Computed values

orthorhombic ordered Ba₀.₅Ca₀.₅Mg₂As₂ in Cmmm, no. 65 | LDA (remark: doubtful: it includes the strain energy of another functional's geometry) | enthalpy of formation -0.89 eV/atom
tetragonal Sc-Pd-Ga compound Sc₂PdGa₂ in P4/mbm, no. 127 | HSE06 | enthalpy of formation -0.86 eV/atom
trigonal ordered Ge₀.₂Si₀.₈C in P3m1, no. 156 | RPA@r2SCAN | enthalpy of formation -0.21 eV/atom
orthorhombic ordered In₀.₄Ga₀.₄Al₀.₂Sb in C222₁, no. 20 | PET-OMat-S+D3(BJ) (machine-learned potential) | enthalpy of formation -0.05 eV/atom
orthorhombic ordered SnZnTe₀.₇₅Se₁.₂₅ in Cmm2, no. 35, Cmm2-ordered, unlike-pair fraction 58% | rev-vdW-DF2 | enthalpy of formation -0.36 eV/atom
rhombohedral ordered Ba₀.₅Sr₀.₅Zn in R3m, no. 160 | HSE06 | enthalpy of formation -0.17 eV/atom
monoclinic Pt₃NiMgS₅O₃ in Cm, no. 8 | r²SCAN | enthalpy of formation -0.63 eV/atom
CsAlSe2 in C2/c | GGA-PBEsol | enthalpy of formation -1.17 eV/atom
tetragonal Cd-Pt-Al compound CdPt₂Al in P4/mmm, no. 123 | HSE06 (remark: doubtful: it includes the strain energy of another functional's geometry) | enthalpy of formation -0.90 eV/atom
rhombohedral magnesium lead tin telluride MgPb₃SnTe₅ in R-3m, no. 166, R3m-ordered, unlike-pair fraction 14% | GGA-PBEsol | enthalpy of formation -0.43 eV/atom
Ag2Al2GeO6 in C2/m | optB88-vdW (remark: doubtful: it includes the strain energy of another functional's geometry) | enthalpy of formation -2.10 eV/atom
Pb2SnS3 in Immm | HSE06 (remark: doubtful: it includes the strain energy of another functional's geometry) | enthalpy of formation -0.49 eV/atom
Fe3Co3Pt2 in Fmmm | r²SCAN (remark: doubtful: it relaxed to a cell whose proportions differ from the given one's by over 8%) | enthalpy of formation -0.19 eV/atom
orthorhombic zinc gallium tin antimonide ZnGaSnSb₃ in Imm2, no. 44 | optB86b-vdW (remark: doubtful: it includes the strain energy of another functional's geometry) | enthalpy of formation -0.03 eV/atom
Sc2Ag2Cu2InGa in P-4m2 | PET-MAD-S 1.6 (machine-learned potential) | enthalpy of formation -0.31 eV/atom
rhombohedral niobium boride NbB₂ in R-3m, no. 166 | GGA-PBEsol | enthalpy of formation -0.69 eV/atom; vs experiment: NbB2 (P6/mmm): formation enthalpy = -247 kJ/mol (298 K, oxygen bomb calorimetry)
trigonal yttrium nitride Y₂N₃ in P-3m1, no. 164 | OFR2 | enthalpy of formation -0.73 eV/atom
Rh3Co4Ag in Cm | r²SCAN (remark: doubtful) | enthalpy of formation 0.12 eV/atom
monoclinic Pb₇STe₆ in C2/m, no. 12 | AM05 (remark: doubtful: it includes the strain energy of another functional's geometry) | enthalpy of formation -0.38 eV/atom
tetragonal lanthanum chromium aluminum oxide La₂CrAlO₆ in P4/mmm, no. 123 | GGA-PBEsol (remark: not the ground state) | enthalpy of formation -3.09 eV/atom
monoclinic cadmium beryllium sulfide CdBe₂S₃ in Cc, no. 9 | HSE06 | enthalpy of formation -0.97 eV/atom
TiHfCN in R3m | RPA@r2SCAN | enthalpy of formation -1.40 eV/atom
rhombohedral potassium magnesium arsenide KMg₄As₃ in R-3m, no. 166 | MACE-MPA-0 (machine-learned potential) | enthalpy of formation -0.63 eV/atom
cubic LaTiO₃ | GGA-PBEsol | enthalpy of formation -3.33 eV/atom